First-principles data

r2SCAN predicts that rhombohedral NbLiSe3 (space group R3c, No. 161) has an energy of formation of -0.92 eV/atom.
HSE06 gives Pb2SeTe (space group Pmm2) (+2.4% uniaxial strain along [010]) a lattice constant a of 4.470 Å, a lattice constant b of 6.509 Å, a lattice constant c of 4.571 Å, a density of 7.753 g/cm³, a mean distance to the nearest neighbour of 3.058 Å and a shortest distance from Pb to its first shell of neighbours of 2.959 Å.
r²SCAN+D4 predicts that tetragonal GaAs (space group P4_2/mnm, No. 136) ((001) plane strained biaxially by +3.6%) has an energy relative to the unstrained cell of 25.21 meV/atom and a mean in-plane stress, positive in tension of 4.514 GPa.
HSE06+D3 predicts that alpha-nitrogen (N) (pressure: 3 GPa) (remark: doubtful: the result may have an error that comes from the set-up or the analysis) has a lowest optical phonon at the zone centre (negative if imaginary) of 23.71 cm⁻¹.
r2SCAN gives orthorhombic Sn2CdCaO6 (space group Imm2, No. 44) (with the lattice vectors of CaMgSn2O6) a mean distance to the nearest neighbour of 2.062 Å and a mean distance from the Cd site to its 5 nearest neighbours of 2.295 Å.
HSE06 gives monoclinic SnGe2Te6 (space group C2/c, No. 15) a calculated smallest direct gap of 1.345 eV.
PET-OMat-S (machine-learned potential) predicts that tetragonal AuRu (space group P4/nmm, No. 129) has a volume of 15.9 Å³/atom.
rVV10 gives SiP (space group C2/m) (+3% uniaxial strain along [010]) (remark: without LO-TO splitting) a top optical phonon of 520 cm-1. Experiment gives unstrained SiP (Cmc21) a highest zone-centre phonon of 554 cm⁻¹ (polarised Raman).
PBEsol predicts that rhombohedral PbB2SiO6 (space group R-3, No. 148) (with the lattice vectors of PbB2GeO6) has a lowest optical phonon at the zone centre (negative if imaginary) of 70.12 cm⁻¹, a mean electronic relative permittivity of 3.960, a long-wavelength refractive index (mean over directions) of 1.990 and a birefringence (extraordinary less ordinary index) of -0.055.
PBEsol predicts that cubic Na3TeF (space group Pm-3m, No. 221) ((001) plane strained biaxially by -1.6%) has a calculated band gap of 2.25 eV.
PBEsol predicts that VMoP2 (space group P-3m1) has a density of states within about 0.2 eV of the Fermi level of 0.436 states/eV per atom, a mean Fermi velocity of 4.009 10⁵ m/s, a shear modulus (Hill average) of 153.0 GPa, a Young's modulus (Hill average) of 370.8 GPa, an elastic constant C11 of 329.0 GPa and an elastic constant C12 of 108.1 GPa.
PBEsol gives tetragonal Zn3BeTe4 (space group P-4m2, No. 115) ((100) plane strained biaxially by -2.4%) a lowest optical phonon at the zone centre (negative if imaginary) of 45.87 cm⁻¹, a mean electronic relative permittivity of 8.644 and a long-wavelength refractive index (mean over directions) of 2.940.
PBEsol predicts that wurtzite CdSe (space group P6_3mc, No. 186) ((10-10) plane strained biaxially by +1%) has an energy relative to the unstrained cell of 0.981 meV/atom and a mean in-plane stress, positive in tension of 0.694 GPa.
LDA predicts that monoclinic Mg3PI3 (space group Pm, No. 6) has a calculated band gap of 2.32 eV.
r2SCAN gives hexagonal ZnTe (space group P6_3mc, No. 186) (pressure: 2 GPa) a volume of 27.5 Å³/atom. In experiments on ZnTe (F-43m) at ambient pressure, the volume is 28.08 Å³/atom (diffraction).
HSE06 predicts that orthorhombic ZnAu2Ba2 (space group Immm, No. 71) has a calculated band gap of 0.00 eV.